Crystal  Space group  Case  Functional  Remark  Result  measured
TiCrC2  R3m  on the lattice of TiMoC2  LDA  -  N(E) within ~0.2 eV of EF 0.112 states/eV per atom  -
AlBN2  P3m1  at 2.5 GPa  DD-r2SCANH  -  theoretical lowest direct band-gap energy E_dir 7.375 eV  -
CdAgLiSiSe3Te  P1  -  HSE06  -  lowest zone-center optical phonon frequency (negative if imaginary) 39.35 cm⁻¹  -
L12 CrPd3  Pm-3m  -1.5% uniaxial strain along [001]  HSE06  doubtful  V/N 15 Å³/atom  -
cubic YOF  F-43m  -  r²SCAN  without LO-TO splitting  maximum zone-center phonon frequency (no LO-TO splitting) 433 cm⁻¹  -
SnNi2Au2Sb  I4mm  -  r²SCAN  without LO-TO splitting  maximum zone-center phonon frequency (no LO-TO splitting) 195 cm⁻¹  -
Mn2CoIn  F-43m  -  r²SCAN  not the ground state  net magnetization 2.1 Bohr magnetons per atom  saturation moment per atom 0.475 μB (polycrystal, 5 K, SQUID)
Al3NiMg2  P63/mmc  -  r2SCAN+rVV10  -  N(E) within ~0.4 eV of EF 0.299 states/eV per atom  -